europium aluminum silicide (EuAl2Si2) (space group P-3m1, No. 164) by DFT (LDA) → max. atomic spin moment m_s 6.662 μ_B
low-temperature 2H-BaMnO3, +1% uniaxial deformation along [0001] by DFT-PBEsol → max. atomic spin moment m_s 2.713 μ_B, elastic strain energy 0.741 meV atom⁻¹, uniaxial stress σ (positive in tension) 2.065 GPa; vs experiment: BaMnO3 (P63cm): ordered moment = 1.31 μB (for Mn, at 1.7 K, by neutron diffraction, on a powder)
La4TiV2O12 (space group P1) by DFT-r2SCAN → max. atomic spin moment m_s 0.950 μ_B
MnVO4 (space group Pmn21), +4.5% shear strain between [100] and [001] by DFT-HSE06 → max. atomic spin moment m_s 2.688 μ_B
hafnium vanadium titanium oxide (HfVTi2O8) (space group Cmm2, No. 35), biaxial ε_∥ = -1%, (100) plane by LAK → max. atomic spin moment m_s 0.961 μ_B
strontium lanthanum ruthenium oxide (Sr2LaRuO6) (space group R-3, No. 148), biaxial ε_∥ = +3%, (11-20) plane by LDA (VWN) → max. atomic spin moment m_s 1.758 μ_B
lanthanum cobalt silicide (LaCo9Si4) (space group I4/mcm, No. 140) by DFT-PBE → max. atomic spin moment m_s 0.940 μ_B
cesium manganese fluoride (Cs3MnF7) (space group P4/mbm, No. 127) by PBE+U → max. atomic spin moment m_s 2.970 μ_B
silver copper cobalt oxide (Ag8Cu3Co2O10) (space group Cm, No. 8) by DFT-r2SCAN → max. atomic spin moment m_s 1.790 μ_B
tungsten titanium vanadium oxide (W2TiVO8) (space group Immm, No. 71) by DFT-HSE06 (remark: not the ground state) → max. atomic spin moment m_s 1.508 μ_B
YCo3Pd2 intermetallic (space group P6322, No. 182) by DFT-PBE → max. atomic spin moment m_s 1.660 μ_B
ordered MnSe0.5Te0.5 (space group P-6m2, No. 187), biaxial ε_∥ = +0.8%, (0001) plane by DFT-r2SCAN → max. atomic spin moment m_s 4.261 μ_B
CuMnAlF6 (space group P-31c) by PBE+U → max. atomic spin moment m_s 4.700 μ_B
chromium chloride (CrCl3), two-dimensional (2D) nanosheet by DFT-PBE → max. atomic spin moment m_s 2.695 μ_B
Tl2MnGe2O6 (space group Fdd2) by PBE+U → max. atomic spin moment m_s 4.560 μ_B
magnesium cadmium copper oxide (Mg2CdCu3O6) (space group P3m1, No. 156) by DFT-PBE → max. atomic spin moment m_s 0.600 μ_B
manganese zinc fluoride (MnZnF4) (space group I41/a, No. 88) by DFT-PBE (remark: not the ground state) → max. atomic spin moment m_s 4.597 μ_B
BiCrMn6O12 (space group Cm) by DFT-r2SCAN → max. atomic spin moment m_s 3.880 μ_B
MnBi2Se2Te2 (space group R3m, No. 160), biaxial ε_∥ = +1%, (0001) plane by rev-vdW-DF2 → max. atomic spin moment m_s 4.211 μ_B, elastic strain energy 1.260 meV atom⁻¹, average in-plane stress (tensile positive) 0.730 GPa
magnesium nickel tantalum oxide (Mg2Ni2Ta2O9) (space group P-3c1, No. 165) by PBE+U → max. atomic spin moment m_s 1.790 μ_B
sodium scandium manganese fluoride (Na2ScMnF7) (space group Ima2, No. 46) by DFT-r2SCAN → max. atomic spin moment m_s 4.610 μ_B
ZnMn2O4 (space group I41/amd) by DFT-PBE → max. atomic spin moment m_s 3.542 μ_B
Ca2CuNiO6 (space group P4/mmm) by BLYP (remark: doubtful) → max. atomic spin moment m_s 0.288 μ_B
titanium chromium chloride (TiCrCl6), two-dimensional (2D) nanosheet by DFT-r2SCAN → max. atomic spin moment m_s 3.096 μ_B
MgCu3Ni4O8 (space group R-3m) by DFT-r2SCAN → max. atomic spin moment m_s 1.680 μ_B
sodium manganese zinc oxide (Na2Mn4Zn2O7) (space group P42/mnm, No. 136) by PBE+U → max. atomic spin moment m_s 4.490 μ_B
SbInNi2O6 (space group R3), +1% biaxial strain in the (0001) plane by DFT-PBEsol → max. atomic spin moment m_s 1.386 μ_B, elastic strain energy 1.785 meV atom⁻¹, average in-plane stress (tensile positive) 2.809 GPa; vs experiment: unstrained SbInNi2O6 (trigonal corundum-related Ni3TeO6 type, R3): ordered moment = 1.89 μB (for Ni, 1.7 K, neutron powder diffraction)
Sr3ZrOsO7 (space group I4mm) by optB88-vdW (remark: doubtful) → max. atomic spin moment m_s 0.066 μ_B
potassium manganese oxide (K14Mn2O9) (space group P-3, No. 147) by DFT-r2SCAN → max. atomic spin moment m_s 4.400 μ_B
Hf2Ti3Ni3Ga intermetallic (space group P63/mcm, No. 193) by DFT-PBE → max. atomic spin moment m_s 0.000 μ_B
Ruddlesden–Popper Sr2FeO3F by DFT-PBE → max. atomic spin moment m_s 3.498 μ_B
CdMnSSe (space group Cm, No. 8), shear strain of +1.2% between the [010] and [001] directions by DFT-PBEsol → max. atomic spin moment m_s 4.100 μ_B, elastic strain energy 0.137 meV atom⁻¹, τ_shear 0.150 GPa